Computed values

6H-B phase of Ba3NiO9Sb2; PBE+D3; atomic volume: 14.1 Å³ per atom; vs observed: volume = 14.15 Å³/atom (diffraction)